Within SevenNet-0 (machine-learned potential), Ni4SiGe3 [Pm] (+1.5% uniaxial strain along [100]) is found to have a volume of 13.3 Å³ per atom. AlB₇P₈ [Pmm2] (pressurized to 2 GPa) was studied in r2SCAN+D3(BJ), where its volume equals 16.0 Å³ per atom. Within rigid-ion Morse (force field), gamma-Co₂SiO₄ ((001) plane strained biaxially by +1%) is found to have a volume of 9.8 Å³ per atom. Experiment gives unstrained Co2SiO4 (Pnma) a volume of 10.56 Å³/atom (diffraction). Within DFT (PBE), ZrTi₂Zn₂Sn₂ [Fmmm] ((010) plane strained biaxially by -1%) is found to have a volume of 18.4 Å³ per atom. Within DFT (PBE), Lu₃Cr₁₃B₂ [P6/mmm] is found to have a volume of 13.6 Å³ per atom. Within SevenNet-0+D3(BJ) (machine-learned potential), epsilon-InSe [P-6m2] is found to have a volume of 29.7 Å³ per atom. SrPbZrTiO₆ [I-4] was studied in DFT (PBE), where its volume equals 13.3 Å³ per atom. Within PET-OMAD-S (machine-learned potential), SiGeO₄ [Cmmm] is found to have a volume of 8.6 Å³ per atom. Within DFT (PBEsol), theta-TaN [P-6m2] (+2.4% uniaxial strain along [0001]) is found to have a volume of 10.8 Å³ per atom. In the lab, unstrained TaN (P-6m2) shows a volume of 10.78 Å³/atom (diffraction). TiSi [Cmmm] (pressurized to 2.5 GPa) was studied in DFT (PBEsol), where its volume equals 13.9 Å³ per atom. LaZnSbO [P4/nmm] was studied in DFT (r2SCAN), where its volume equals 21.5 Å³ per atom. Ni3Cu3Sn2 [Pm] (-0.75% uniaxial strain along [001]) was studied in DFT (PBEsol), where its volume equals 13.0 Å³ per atom. Within PBE+D3(BJ), In3GaSe4 [P3m1] (+2% biaxial strain in the (0001) plane) is found to have a volume of 28.8 Å³ per atom. MgCu₂SiS₄ [Pmn2₁] was studied in DFT (PBE), where its volume equals 19.1 Å³ per atom. As measured, it has a volume of 18.83 Å³/atom (293 K, diffraction). Within DFT (PBEsol), rock-salt CsF is found to have a volume of 26.4 Å³ per atom. In the lab, it shows a volume of 27.11 Å³/atom (diffraction). Within DFT (PBE), IrRh [P4/mmm] ((001) plane strained biaxially by -0.75%) is found to have a volume of 14.1 Å³ per atom. Within rigid-ion Morse (force field), Zr₂GeSiO₈ [Cmmm] is found to have a volume of 10.8 Å³ per atom. In₄P₃As [R-3m] ((10-10) plane strained biaxially by -2.4%) was studied in DFT (PBEsol), where its volume equals 20.4 Å³ per atom. Within GFN1-xTB (tight binding), Ga3AlAs3Sb [Amm2] is found to have a volume of 24.6 Å³ per atom. Ba₃SrMo₄O₁₆ [P1] ((010) plane strained biaxially by +0.75%) was studied in PET-OMAD-S (machine-learned potential), where its volume equals 16.0 Å³ per atom. Within DFT (PBEsol), Mg₆Zn₂Te₇Se [Imm2] ((001) plane strained biaxially by -0.75%) is found to have a volume of 24.9 Å³ per atom. Within MACE-MPA-0 (machine-learned potential), CoNiAl₂ [Fm-3m] is found to have a volume of 11.8 Å³ per atom. CoSi [Fm-3m] was studied in revPBE, where its volume equals 12.8 Å³ per atom. wurtzite BeTe was studied in GFN1-xTB (tight binding), where its volume equals 21.4 Å³ per atom.